formula & space group & system & experiment & method & remark & highest optical phonon frequency at Γ [cm-1] \\
\hline
SiGeC2 & P-6m2 & -1.5% equibiaxial strain in (10-10) & - & rev-vdW-DF2 & without LO-TO splitting & 931 \\
AlBN2 & P-6m2 & at a pressure of 1.5 GPa & - & PET-MAD-S 1.6+D3(BJ) (machine-learned potential) & without LO-TO splitting & 1272 \\
PdFe & Pm-3m & - & - & DFT-r2SCAN & not the ground state; without LO-TO splitting & 180 \\
Ge (germanium) & - & free-standing 2D crystal & - & DFT-PBEsol & without LO-TO splitting & 338 \\
zinc-blende InP & F-43m & -1.5% biaxial strain in the (001) plane & unstrained InP (zinc blende, F-43m): highest zone-centre phonon 305 cm⁻¹ (single crystal, 300 K, Raman scattering) & DFT-PBE & without LO-TO splitting & 292 \\
beta-molybdenum digermanide & - & +0.5% equibiaxial strain in (001) & - & PET-MAD-S 1.6 (machine-learned potential) & without LO-TO splitting & 253 \\
Ag2TaAsO6 & R-3 & - & - & MACE-MPA-0 (machine-learned potential) & without LO-TO splitting & 761 \\
EuFe2PAs & I4mm & - & - & SevenNet-0 (machine-learned potential) & without LO-TO splitting & 377 \\
AuAg2 & P-3m1 & - & - & DFT-PBEsol & without LO-TO splitting & 165 \\
Cd2AsCl & R3m & +1.6% equibiaxial strain in (0001) & - & PET-OMAD-S (machine-learned potential) & without LO-TO splitting & 211 \\
GeSiO4 & P21 & -1.5% equibiaxial strain in (001) & - & DFT-r2SCAN & without LO-TO splitting & 1155 \\
PbGe3 & P-4m2 & - & - & DFT-PBE & without LO-TO splitting & 225 \\
NaBiS2 (sodium bismuth disulfide) & R-3m & -1.5% equibiaxial strain in (0001) & - & DFT-PBE & without LO-TO splitting & 254 \\
BaSnS2 & P21/c & - & - & DFT-PBEsol & without LO-TO splitting & 276 \\
HfSi2C3 & Cmc21 & - & - & DFT-PBEsol & without LO-TO splitting & 845 \\
nickeline (NiAs) & P63/mmc & -1% biaxial strain in the (10-10) plane & - & DFT-PBE & without LO-TO splitting & 297 \\
HfRuN2 & P-6m2 & - & - & PET-OMat-S (machine-learned potential) & without LO-TO splitting & 494 \\
NiSi (nickel monosilicide) & F-43m & at a pressure of 12 GPa & NiSi (Pnma): highest zone-centre phonon 398 cm⁻¹ (film, Raman scattering at room temperature) & RPBE & without LO-TO splitting & 414 \\
Hf5Al2C3 & R-3m & - & - & SevenNet-l3i5 (machine-learned potential) & without LO-TO splitting & 646 \\
WC-type molybdenum mononitride & P-6m2 & - & - & DFT-PBEsol & without LO-TO splitting & 509 \\
InAlN2 & P3m1 & +1% equibiaxial strain in (0001) & - & r²SCAN+D3(BJ) & without LO-TO splitting & 723 \\
In2AsSb & P3m1 & - & - & PET-MAD-S 1.6 (machine-learned potential) & without LO-TO splitting & 205 \\
ZnIn2Te4 (zinc indium telluride) & I-4 & - & highest zone-centre phonon 171 cm⁻¹ (far-infrared reflectivity) & DFT-PBEsol & without LO-TO splitting & 182 \\
CaBaSn2O6 & P4/mmm & - & - & rigid-ion Morse (force field) & without LO-TO splitting & 790 \\
cubic tungstia & - & - & - & SevenNet-l3i5 (machine-learned potential) & without LO-TO splitting & 587 \\
CuO (copper monoxide) & P42/mmc & +4.5% shear, axes [110] and [001] & unstrained CuO (monoclinic (tenorite), C2/c): highest zone-centre phonon 625 cm⁻¹ (powder, 300 K, Raman spectroscopy) & MACE-MPA-0 (machine-learned potential) & without LO-TO splitting & 458 \\
B2NAs & P3m1 & in the B2NP lattice & - & PET-OMat-S (machine-learned potential) & without LO-TO splitting & 1000 \\
TaNb2VC2 & Cm & - & - & MACE-MPA-0 (machine-learned potential) & without LO-TO splitting & 582 \\
tetradymite-type Sb2SeTe2 & R-3m & +2% biaxial strain in the (0001) plane & unstrained Sb2SeTe2 (rhombohedral tetradymite-type, R-3m): highest zone-centre phonon 168 cm⁻¹ (300 K, polarised micro-Raman) & SevenNet-l3i5+D3(BJ) (machine-learned potential) & without LO-TO splitting & 178 \\
PbGeSSe & R3m & - & - & PET-OMAD-S (machine-learned potential) & without LO-TO splitting & 202 \\
tetragonal perovskite barium metatitanate & - & +2% [100] uniaxial strain & unstrained BaTiO3 (P4mm): highest zone-centre phonon 515 cm⁻¹ (single crystal, Raman) & DFT-PBEsol & without LO-TO splitting & 510 \\
Sc3InN4 & P4/mmm & uniaxial [100] strain of +2%, laterally clamped & - & DFT-PBEsol & without LO-TO splitting & 609 \\